crystal	symmetry	case	functional	result	experimental value
GeSc2SeTe3(100)	Imm2, no. 44	8.7 Å film	HSE	electron affinity χ 3.9 eV	-
AuCuSnBi	P3m1	(11-20) surface, 6.7 Å film	r²SCAN	N(E) within ~0.2 eV of EF 0.518 states/eV per atom	-
Ta3Te5S	-	atomically thin sheet	GGA-PBEsol	N(E) within ~0.4 eV of EF 0.561 states/eV per atom	-
ordered SbSn0.75Ge1.25	P2, no. 3	-	GGA-PBEsol	atomic volume 24 Å^3/atom	-
IrRu3Rh6Ni2Al12	Fmm2, no. 42	-	GGA-PBE	formation energy per atom -0.9 eV per atom	-
In6Te3Se2S	P3m1	-	PET-OMat-S+D3(BJ) (machine-learned potential)	incompressibility 27 GPa	-
zirconium(IV) oxide	Pnma, no. 62	-	GGA-PBEsol	atomic volume 21 Å^3/atom	ZrO2 (P21/c): volume = 11.70 Å³/atom (diffraction)
Cd2Zn2TeSe3	R3m, no. 160	-	MACE-MPA-0+D3(BJ) (machine-learned potential)	incompressibility 48 GPa	-